platinum nickel germanide Pt4Ni2Ge3 (space group Amm2) / LDA / heat of formation -0.28 eV/atom
Pb2ZrTiO6 (space group P4mm) / PBE (remark: doubtful: it includes the strain energy of another functional's geometry) / heat of formation -2.38 eV/atom
B2 NiSi (space group Pm-3m) / PBE / heat of formation -0.28 eV/atom; vs observed: NiSi (Pnma): formation enthalpy = -21.41 kcal/mol, or -0.4642 eV/atom (298 K)
lead zinc sulfide PbZn5S6 (space group P3m1) / MACE-MPA-0+D3(BJ) (machine-learned potential) / heat of formation -0.76 eV/atom
niobium tungsten carbide Nb3WC2 (space group Cm) / PET-OMat-S (machine-learned potential) / heat of formation -0.41 eV/atom
rhenium molybdenum oxide ReMoO6 (space group Amm2) / r2SCAN (remark: doubtful: it includes the strain energy of another functional's geometry) / heat of formation -1.81 eV/atom
Hf-Zr compound HfZr (space group Pm-3m) / SevenNet-l3i5 (machine-learned potential) / heat of formation 0.09 eV/atom
LaPbAlTiO6 (space group F-43m) / PBEsol (remark: doubtful: it includes the strain energy of another functional's geometry) / heat of formation -2.83 eV/atom
K2PbGeO4 (space group C2) / WC / heat of formation -1.58 eV/atom
Pt-Rh compound Pt7Rh3 (space group P3m1) / PET-OMat-S (machine-learned potential) / heat of formation 0.05 eV/atom
lead cadmium sulfide PbCdS2 (space group R3m) / rSCAN (remark: doubtful: it includes the strain energy of another functional's geometry) / heat of formation -0.57 eV/atom
tantalum molybdenum sulfide TaMoS4 (space group P-3m1) / r²SCAN+rVV10 (remark: doubtful: it includes the strain energy of another functional's geometry) / heat of formation -1.13 eV/atom
IrP2 (space group P21/c) / LDA (remark: doubtful: it includes the strain energy of another functional's geometry) / heat of formation -0.81 eV/atom
Mo3Si5C8 (space group P3m1) / LDA / heat of formation 0.18 eV/atom
Fe-Co-Tl-Ga compound Fe2Co4TlGa (space group R-3m) / r2SCAN (remark: doubtful: it includes the strain energy of another functional's geometry) / heat of formation 0.05 eV/atom
titanium niobium nitride TiNb2N3 (space group P-3m1) / PBE / heat of formation -1.24 eV/atom
cobalt nickel silicide CoNi3Si8 (space group Cmmm) / PET-OMat-S (machine-learned potential) / heat of formation -0.40 eV/atom
lutetium ruthenium silicide Lu2Ru3Si5 (space group Ibam) / PET-OMat-S (machine-learned potential) / heat of formation -0.81 eV/atom
In4PAs2Sb (space group Cm) / PBEsol / heat of formation -0.14 eV/atom
scandium gallium aluminum nitride Sc3GaAl2N6 (space group Amm2) / PET-MAD-S 1.6 (machine-learned potential) / heat of formation -1.56 eV/atom
Ca2Nb2O7 (space group Cmc21) / SevenNet-l3i5 (machine-learned potential) / heat of formation -2.83 eV/atom; vs observed: Ca2Nb2O7 (P21): formation enthalpy = -3346 kJ/mol (298.15 K)
Ti4Mo2CN (space group P-3m1) / PET-MAD-S 1.6 (machine-learned potential) / heat of formation -0.72 eV/atom
yttrium gallium nitride YGaN2 (space group R-3m) / PBEsol / heat of formation -0.94 eV/atom
CaAg4Cd2Sn (space group R-3m) / PET-OMAD-S (machine-learned potential) / heat of formation -0.12 eV/atom
Mn4GaAlP4 (space group C2/m) / r2SCAN (remark: doubtful: it includes the strain energy of another functional's geometry) / heat of formation -0.06 eV/atom
L12 Ni3Fe (space group Pm-3m) / PBE (remark: doubtful: it includes the strain energy of another functional's geometry) / heat of formation -0.08 eV/atom
Co-Pt-Al compound CoPtAl (space group P3m1) / PW91 (remark: doubtful: it includes the strain energy of another functional's geometry) / heat of formation -0.28 eV/atom
europium magnesium molybdenum oxide Eu2MgMoO6 (space group Fm-3m) / PBE+U / heat of formation -2.87 eV/atom
Sn2Si4CGe5 (space group Cm) / MS2 (remark: doubtful: it includes the strain energy of another functional's geometry) / heat of formation 0.28 eV/atom
GeAsSe, two-dimensional (2D) nanosheet / PET-OMAD-S (machine-learned potential) / heat of formation -0.12 eV/atom
ZrVWC2 (space group R3m) / LDA (remark: doubtful: it includes the strain energy of another functional's geometry) / heat of formation -0.46 eV/atom
CoFe (space group P3m1) / PBE / heat of formation 0.06 eV/atom